First-principles data

Calculations on CdScGaC2 in P-4m2 with SevenNet-0 (machine-learned potential) yield a C11 of 84.14 GPa, a C12 of 159.0 GPa, a C13 of 62.61 GPa, a C33 of 211.3 GPa and a C44 of 43.41 GPa.
With GGA-PBEsol, we obtain for ordered MgHf0.5Zr0.5O3 in P4/mmm, no. 123 a volume per atom of 13.3 Å3/atom.
With GGA-PBE, we obtain for cadmium zinc sulfide (CdZn5S6) in Cm, no. 8 a volume per atom of 21.1 Å3/atom.
With PBE+D3(BJ), we obtain for W3MoSe8 in Imm2 (remark: doubtful) a conduction-band effective mass of 0.49 mₑ.
Calculations on Ruddlesden–Popper Sr3V2O7 with PBE+U yield a volume per atom of 13.1 Å3/atom.
With GGA-PBE, we obtain for In6As3SbP2 in P31m, no. 157 (ε_[0001] = -3%, uniaxial) (remark: doubtful: the gap is so narrow that the bands may be crossed or inverted) a computed Eg^dir of 0.027 eV.
With SevenNet-0+D3(BJ) (machine-learned potential), we obtain for NaSbS3 in R3c, no. 161 a C11 of 67.53 GPa, a C12 of 49.39 GPa, a C13 of 33.18 GPa, a C33 of 43.79 GPa and a C44 of 2.33 GPa.
With r²SCAN, we obtain for scandium tantalum vanadium oxide (Sc2TaVO8) in I-4, no. 82 (ε_biax = -3% in the (001) plane) a conduction-band effective mass of 3.42 mₑ.
Calculations on copper indium scandium oxide (Cu2InScO4) in P-3m1, no. 164 (keeping the Cu2InAlO4 lattice) with r²SCAN+D3(BJ) yield an isotropic shear modulus μ (Hill approximation) of 31.18 GPa, a Young's modulus E in the Hill approximation of 89.38 GPa, a C11 of 284.5 GPa, a C12 of 142.8 GPa and a C13 of 178.3 GPa.
Calculations on InAlPSb in P-4m2 with r²SCAN yield a theoretical density of 4.479 g cm⁻³, a nearest-neighbor distance averaged over all atoms of 2.550 Å, a cell parameter a of 4.251 Å, a c-axis lattice parameter of 12.09 Å and a mean bond length between the P site and its 4 nearest neighbours of 2.521 Å.
With r²SCAN, we obtain for HfAgGa2 intermetallic in P4/mmm, no. 123 (ε_biax = -3% in the (001) plane) a volume per atom of 16.5 Å3/atom.
With TPSS, we obtain for TaNbFe4In2 in R-3m (remark: doubtful: the gap is so narrow that the bands may be crossed or inverted) a computed Eg^dir of 0.074 eV.
Calculations on ordered Ga0.5Al0.5As in P-4m2, no. 115 (-4.5% (001) biaxial strain, out-of-plane dimension fixed) with r²SCAN+D3(BJ) yield an E_strained − E_unstrained of 56.56 meV/atom and a mean in-plane stress (negative in compression) of -9.799 GPa.
Calculations on cubic perovskite CsCdF3 (ε_[001] = +1.2%, uniaxial) with PBE+D3 yield a volume per atom of 18.8 Å3/atom.
With MACE-MPA-0 (machine-learned potential), we obtain for Ru7Co intermetallic in Im-3m, no. 229 an enthalpy of formation of 0.57 eV/atom.
With r²SCAN, we obtain for ordered In0.5Sc0.5N in P3m1, no. 156 an enthalpy of formation of -1.01 eV/atom.
With GFN1-xTB (tight binding), we obtain for SnSi5Ge6 in Cm, no. 8 (remark: doubtful: the gap is so narrow that the bands may be inverted) a conduction-band effective mass of 0.30 mₑ.
With LDA, we obtain for WHfSe4 in P3m1 an average DOS within approximately ±0.2 eV of the Fermi level of 0.323 states/eV per atom.
With LDA, we obtain for lead germanide (PbGe3) in P3m1, no. 156 (keeping the SnGe3 lattice) (remark: without LO-TO splitting) an ω_max(Γ) of 279 cm⁻¹.
Calculations on Si4C in Imma, no. 74 with GFN1-xTB (tight binding) yield an average DOS within approximately ±0.2 eV of the Fermi level of 0.281 states/eV per atom.
With GGA-PBE, we obtain for Ta3W2Pt5 intermetallic in P4/mmm, no. 123 (ε_biax = -2.25% in the (001) plane) a volume per atom of 15.6 Å3/atom.
Calculations on Sc2GeSiO7 in Cm, no. 8 (ε_biax = +0.8% in the (001) plane) with r²SCAN+rVV10 yield an E_strained − E_unstrained of 0.960 meV/atom and a mean in-plane stress (negative in compression) of 1.624 GPa.
Calculations on In2BN3 in P63mc, no. 186 with TASK yield a conduction-band effective mass of 0.14 mₑ.
With HSE06@PBE, we obtain for MgGeO3 in P4mm a computed Eg^dir of 4.043 eV. Experiment gives MgGeO3 (Pbca) an optical gap of 5.68 eV (polycrystal, 295 K, diffuse reflectance).